First-principles data

Task: estimate the r2SCAN result for MgHgCdS₃ [P3m1] (lattice parameters set to MgHgZnS₃ values).
Answer: hole mass (harmonic mean over directions) 0.344 m_e

Task: estimate the r2SCAN result for Hg₃BiI₃ [Pm].
Answer: lattice constant a 7.513 Å, lattice constant b 5.134 Å, lattice constant c 7.579 Å, density 6.928 g/cm³, mean distance to the nearest neighbour 2.854 Å and β of the conventional cell 102.3 °

Q: What does PBEsol give for Mn₂SSe [I4₁/amd] (remark: not the ground state)?
A: The formation energy is -0.35 eV/atom.

Task: estimate the AM05 result for Pb₃GeSn₂ [P3m1].
Answer: volume 36.2 Å³/atom

Q: What does r2SCAN give for Nb₂RuIrO₈ [Imm2] (biaxially strained by +1% in the (001) plane) (remark: doubtful: the gap is so narrow that the bands may be crossed or inverted)?
A: The calculated band gap is 0.04 eV.

Q: What does GFN1-xTB (tight binding) give for γ-Si3N4 [Fd-3m] (-1.6% uniaxial strain along [110])?
A: The calculated band gap is 4.33 eV.
In the lab, unstrained Si3N4 (c (cubic), Fd-3m) shows a band gap of 4.8 eV.

Q: What does r2SCAN give for Ru3Ni2Al5 [P2/m]?
A: The density of states within about 0.2 eV of the Fermi level is 0.214 states/eV per atom.

Q: What does PET-MAD-S 1.6 (machine-learned potential) give for Ta₃Pb [I4̄2m]?
A: The volume is 20.0 Å³/atom.

Task: estimate the optPBE-vdW result for Pb3Zn2STe4 [R3m].
Answer: calculated smallest direct gap 0.834 eV

Q: What does BLYP give for AgIn₆Bi [P4/mmm]?
A: The density of states within about 0.2 eV of the Fermi level is 0.443 states/eV per atom.

Task: estimate the HSE06 result for NaBaHgSb [F4̄3m] (remark: doubtful).
Answer: hole mass (harmonic mean over directions) 0.914 m_e

Task: estimate the PBEsol result for Ti4GeC2Se [P-6m2].
Answer: density of states within about 0.2 eV of the Fermi level 0.396 states/eV per atom

Task: estimate the PBEsol+DMFT result for MgFePd₆ [I4mm].
Answer: largest lasting moment of a d shell in the paramagnet 3.061 μB and largest instantaneous moment of a d shell 3.162 μB

Q: What does CHGNet 0.3.0 (machine-learned potential) give for Sn₂Cu₅S₇ [C2] (biaxially strained by -1.2% in the (100) plane)?
A: The energy relative to the unstrained cell is 0.676 meV/atom and the mean in-plane stress, positive in tension is -0.408 GPa.

Task: estimate the HSE06 result for Au₂CdGeS₃Te [Cm].
Answer: volume 25.2 Å³/atom

Task: estimate the optB88-vdW result for C16H4Cl4N4 [P-1].
Answer: calculated band gap 1.73 eV

Q: What does SCAN+rVV10 give for K₂MgZrSe₃S [C2/m] (C2/m-type order, 44% pairs of dissimilar atoms)?
A: The calculated band gap is 1.18 eV.

Task: estimate the LDA result for aluminum hydride [R3̄c] (at a pressure of 15 GPa).
Answer: volume 6.2 Å³/atom
In experiments on AlH3 (Pnnm) at ambient pressure, the volume is 9.52 Å³/atom (293 K, diffraction).

Q: What does HSE12 give for CsRb₂Au₃Sb₂ [R3̄m] (lattice parameters set to CsK₂Au₃Sb₂ values)?
A: The calculated band gap is 1.71 eV.

Q: What does rev-vdW-DF2 give for Sc₂SnGeSb₂Te₈ [Pm]?
A: The volume is 30.6 Å³/atom.

Task: estimate the MACE-MPA-0 (machine-learned potential) result for Cd3ZnS2Te2 [R3m].
Answer: bulk modulus 43 GPa

Q: What does PBEsol give for UAl2 [Fd-3m] (+2.4% uniaxial strain along [001], other dimensions held)?
A: The magnetic moment is 0.81 μB/atom.

Q: What does MACE-MPA-0 (machine-learned potential) give for Ti₄CuAl [P4/mmm]?
A: The elastic constant C44 is 86.71 GPa, the Poisson's ratio (Hill average) is 0.336, the longitudinal speed of sound in a polycrystal is 6.229 km/s, the transverse speed of sound in a polycrystal is 3.097 km/s and the elastic Debye temperature is 410.4 K.

Q: What does MS2 give for FrCrTe2 [R-3m]?
A: The calculated band gap is 0.86 eV.

Task: estimate the HSE06 result for PbSnZn2Te4 [P3m1].
Answer: calculated smallest direct gap 1.396 eV and median energy of the optical transitions 4.308 eV

Task: estimate the PBE+U result for Gd8Hf2CuSb5 [I422].
Answer: lattice constant a 11.95 Å and lattice constant c 5.883 Å

Q: What does vdW-DF-cx give for Cu2PbSnSeTe3 [Ama2]?
A: The calculated band gap is 0.36 eV.

Q: What does MS2 give for SnSi₃ [P4̄m2] (remark: doubtful: it includes the strain energy of another functional's geometry)?
A: The formation energy is 0.14 eV/atom.

Task: estimate the HSE06 result for BaMnSb₂O₈ [C2/m] (lattice parameters set to BaMnAs₂O₈ values).
Answer: magnetic moment 0.25 μB/atom

Q: What does HSE06 give for Nb₃MoAl₂C₂ [P3m1]?
A: The elastic constant C33 is 311.6 GPa, the elastic constant C44 is 159.2 GPa, the Poisson's ratio (Hill average) is 0.233, the longitudinal speed of sound in a polycrystal is 7.379 km/s, the transverse speed of sound in a polycrystal is 4.355 km/s and the elastic Debye temperature is 595.5 K.

Task: estimate the r2SCAN result for Sn₅C₄O [Immm].
Answer: volume 13.9 Å³/atom

Q: What does HSE06 give for Mn₄Co₅ [I4/mmm]?
A: The volume is 13.2 Å³/atom.